DFT results

Task: estimate the the bands' velocities (r2SCAN, with PBEsol's spin-orbit correction) result for TlPb (R-3m).
Answer: unscreened plasma frequency (r2SCAN, spin-orbit corrected where applicable) 6.79 eV

Task: estimate the r2SCAN meta-GGA result for HfZr3O8 (P1).
Answer: mean atomic volume 11.3 Å^3/atom

Task: estimate the r2SCAN meta-GGA result for Sr$_4$GaSn$_3$ intermetallic (Pmm2, no. 25).
Answer: density 4.74 g cm⁻³, energy above the lowest-energy combination of other phases 15 meV atom⁻¹, atomisation energy per atom 3.21 eV/atom and total density of states (TDOS) at E$_F$ 0.27 per eV per atom

Q: What does r2SCAN meta-GGA give for Zr$_4$SiC$_3$ (Cmcm, no. 63)?
A: The magnetic moment per atom is 0.00 μ_B/atom.

Task: estimate the r2SCAN meta-GGA result for silver zinc gallium telluride (AgZnGaTe$_3$) (I$\bar{4}$2d, no. 122) (temperature: 300).
Answer: c-axis lattice thermal conductivity at 300 K from the Boltzmann transport equation with r2SCAN 2.27 W/m·K

Q: What does r2SCAN meta-GGA give for orthorhombic copper zinc germanium sulfide?
A: The max. principal κ$_L$ (300 K, BTE, r2SCAN) is 9.23 W/m·K.

Q: What does r2SCAN+rVV10 give for GeSe2 (Fdd2)?
A: The rigidity modulus is 13 GPa and the tensile modulus is 32 GPa.
When GeSe2 (amorphous) is measured, the shear modulus is 10 GPa and the Young's modulus is 27.5 GPa.

Q: What does HSE06 hybrid DFT give for Cu$_3$VTe$_2$Se$_2$ (Cmm2, no. 35) (temperature: 300)?
A: The lattice thermal cond. κ$_{latt}$ ∥ c (T = 300 K, HSE06, Boltzmann eq.) is 4.34 W/m·K.

Q: What does r2SCAN meta-GGA give for titanium germanide (Ti$_3$Ge) (I$\bar{4}$, no. 82)?
A: The rms Fermi velocity is 1.32 10⁵ m/s, the a-axis plasma frequency is 1.20 eV, the ω$_p$ (E ∥ b) is 1.20 eV and the plasma frequency ω$_p$ along c is 1.91 eV.

Task: estimate the HSE06 with spin-orbit coupling where it matters, at 300 K result for lead gallium oxide (PbGa$_2$O$_4$) (Ama2, no. 40).
Answer: conduction-band DOS effective mass from HSE06 2.03 m_0

Task: estimate the r2SCAN meta-GGA result for strontium lanthanum oxide (Sr$_2$LaO$_3$) (Immm, no. 71).
Answer: density 5.88 g cm⁻³, energy above the lowest-energy combination of other phases 78 meV atom⁻¹, atomisation energy per atom 5.62 eV/atom and total density of states (TDOS) at E$_F$ 0.26 per eV per atom

Task: estimate the HSE06 hybrid DFT result for CdAl4Sb4S (R3m).
Answer: mean atomic volume 28.6 Å^3/atom

Q: What does r2SCAN meta-GGA give for a (111)-oriented surface of Ta$_5$Mn$_3$ intermetallic (P4/mmm, no. 123) (nonmagnetic calculation)?
A: The E$_{surf}$ is 3.19 J m-2.

Q: What does r2SCAN meta-GGA give for ThCr2Si2-type BaPd$_2$As$_2$?
A: The maximum phonon frequency ω$_{max}$ at the Gamma point (no NAC) is 169 cm-1 and the lowest optical phonon frequency is -30 cm-1.

Q: What does r2SCAN, with independent particles give for platinum copper germanide (Pt$_5$Cu$_2$Ge) (Cmmm, no. 65)?
A: The film k at 248 nm is 2.01 and the n$_{film}$(248 nm) is 1.77.

Task: estimate the r2SCAN meta-GGA result for Pb2O3 (P21/c).
Answer: max. principal κ$_L$ (300 K, BTE, r2SCAN) 2.14 W/m·K

Task: estimate the G0W0 from r2SCAN result for Ta$_2$NbSe$_2$S$_4$ (Cm, no. 8) (start: r²SCAN).
Answer: quasiparticle renormalization factor Z at E$_F$ from G₀W₀ on top of r²SCAN 0.632, band narrowing at E$_F$ from r2SCAN to G0W0 -9 % and occupied band width W$_{occ}$ (G0W0 starting from r²SCAN) 6.26 eV

Q: What does r2SCAN's bands fitted to HSE06's (with spin-orbit coupling) give for CuTaO3 (C2/m)?
A: The SOC-included HSE06 gap of the input bands is 2.91 eV.

Task: estimate the HSE06 hybrid DFT result for potassium niobium oxide (KNb$_3$O$_8$) (P2$_1$/c, no. 14).
Answer: mean atomic volume 13.4 Å^3/atom
Experiment gives KNb3O8 (Cmcm) a volume of 14.91 Å³/atom (diffraction).

Q: What does r2SCAN+U give for barium chromium niobium oxide (Ba$_2$CrNbO$_6$) (P6$_3$/mmc, no. 194)?
A: The density is 6.35 g cm⁻³ and the energy above the lowest-energy combination of other phases is -60 meV atom⁻¹.

Task: estimate the r2SCAN meta-GGA result for a (100)-oriented surface of BiSc(PO$_4$)$_2$ (I$\bar{4}$m2, no. 119).
Answer: ionization potential 7.46 eV

Task: estimate the r2SCAN meta-GGA result for the (100) surface of MgZrGa2 (P4/mmm).
Answer: E$_{surf}$ 1.23 J m-2

Q: What does r2SCAN meta-GGA give for spinel MnGa$_2$O$_4$?
A: The wavenumber of the lowest optical phonon at the Γ point is 136 cm-1.

Q: What does harmonic phonons in HSE06 (with PBEsol+U's Born charges) give for CuAs2O6 (C2/m)?
A: The highest zone-centre mode wavenumber from HSE06 neglecting LO/TO splitting is 776 cm-1, the HSE06 most negative phonon frequency (0 if no imaginary modes) is -56 cm-1, the lowest zone-center optical phonon frequency (HSE06, imaginary shown as negative) is 128 cm-1, the minimum phonon frequency over cell-doubling q-points from HSE06 (negative values denote imaginary frequencies) is -56 cm-1 and the maximum phonon frequency (HSE06) is 809 cm-1.